DFT results

HF₂⁻-induced Si–O scission of SiF₃-OSi(NH₂)₃ (SiON cluster model) in water, 3 additional explicit H₂O, etchant at 1 mol L⁻¹, alternative pathway (associative) rather than the lowest found by ωB97M-V/C-PCM//B3LYP-D4 (remark: this method missed its lab check; rough, as a constrained structure stands in for a saddle) -> activation free energy at 25 °C (largest rise from the reactants or any earlier minimum) 65.5 kJ mol⁻¹
aniline adsorbed on Mo(110), with half a layer of O in threefold hollows (2×1), associative (non-dissociative) adsorption at 0.89 nm⁻² by r²SCAN+rVV10 -> q_ads (Bader, net) 0.15 e, Φ(with adsorbate) − Φ(without adsorbate) -0.95 eV
gaseous ZnCl(NiPr2), name: chloro(diisopropylamido)zinc by binary-encounter-Bethe (BEB) theory on Hartree-Fock orbitals with an ωB97M-V threshold (remark: not checked against measurements) -> total electron-impact ionization cross section Q_ion(50 eV) 21.6 Å², total electron-impact ionization cross section Q_ion(70 eV) 23.1 Å², total electron-impact ionization cross section Q_ion(100 eV) 22.7 Å², total electron-impact ionization cross section Q_ion(200 eV) 18.4 Å², total electron-impact ionization cross section Q_ion(500 eV) 11.1 Å², total electron-impact ionization cross section Q_ion(1000 eV) 6.86 Å²
otherwise clean Ge(001)-2×1, strained by −1.5% in its plane, reaction SiH2* → SiH* + H* (decomposition of an adsorbed fragment; the group's H moves to a surface Ge atom that is bonded to its site) bridging neighbouring atoms of two dimers in one row (Ge and Ge), 2.48 nm² cell by RPBE//r²SCAN+rVV10 (remark: not checked against measurements) -> reaction energy 0.56 eV, reaction energy for forming the product at the most favorable site found -0.03 eV
amorphous Si₃N₄ surface with 4.3 NH₂ nm⁻² and 4.3 NH nm⁻², HfI4 adsorbed on a full inhibitor layer of acetic acid (bound by AcOH + NH2* → C2H3O2* + NH3; 4.3 per nm²), less one molecule per cell,, 1.16 nm² periodic slab, gas held at 10 Pa by transition-state theory on rev-vdW-DF2//r²SCAN+rVV10 (remark: not checked against measurements; one patch of a glass that a learned potential made; the slab has a lower form; with estimated vibrations) -> log10 θeq of the intact molecule at 250 °C, neglecting reactions -0.6
Si-O acid hydrolysis of Si(NH₂)₃-OSiH₃ (SiON cluster model) by H₃O⁺(aq), 3 additional explicit H₂O, etchant at 1 mol L⁻¹, alternative pathway (associative) rather than the lowest found by r²SCAN-D4/SMD//B3LYP-D4 (remark: this method missed its lab check) -> activation free energy at 25 °C (largest rise from the reactants or any earlier minimum) 96.2 kJ mol⁻¹
the reaction Al(C2H5)F2* → Al(C2H5)F* + F* on Al-terminated Al3Ti(110) by rev-vdW-DF2 -> TS Al···F distance (bond cleavage) 3.12 angstrom, imaginary frequency of the transition state (magnitude, rigid slab) 120 cm⁻¹, net Bader charge on the adsorbate in the activated complex -1.44 e, change in forward activation energy on including zero-point energy -0.02 eV
wurtzite AlN alloyed with Ca and Hf at 16.7% and 16.7% of the cation sites, respectively, (0001) thin film under -1% biaxial strain, one quasirandom Al₃₂Ca₈Hf₈N₄₈ supercell, monodomain state by LDA (remark: the same calculation in r2SCAN+rVV10 missed its lab check) -> piezoelectric strain coefficient d33,f of a clamped thin film, normal to the film plane 7.46 pm/V
PbSr₂Ge₂ in Cmmm, setting with a shortest and b longest by r²SCAN -> lattice parameter along the a axis 4.027 angstrom, lattice parameter b 15.387 angstrom, cell length c 4.687 angstrom [experimental value: a = 4.024, b = 15.423, c = 4.633 Å (single crystal, single-crystal XRD, on the paper's own axes)]
single Zn atom on free-standing graphene with a mono-H-terminated divacancy (4 rim atoms, one H each) by RPBE on r²SCAN+rVV10 geometries (remark: not checked against measurements) -> ΔE‡ for passage through the sheet, relative to the landing site 3.02 eV
the gas-phase reaction Rh(thd)(C2H4)2 → Rh(thd)(C2H4) + C2H4, thd: 2,2,6,6-tetramethyl-3,5-heptanedionato by a collision-limit estimate on ωB97M-V//PBE0-D3(BJ) (remark: not checked against measurements) -> log10 of the upper-bound first-order rate constant (s⁻¹) in the high-pressure limit at 200 °C 1.3, log10 of the upper-bound first-order rate constant (s⁻¹) in the high-pressure limit at 300 °C 4.4, log10 of the upper-bound first-order rate constant (s⁻¹) in the high-pressure limit at 400 °C 6.6
gaseous W(O)H, name: hydridooxotungsten by B2GP-PLYP-D3(BJ)//ωB97X-D3(BJ) (remark: not checked against measurements; spin-contaminated) -> electron affinity (adiabatic) 1.38 eV, E(neutral) − E(anion) at the anion's equilibrium geometry 1.38 eV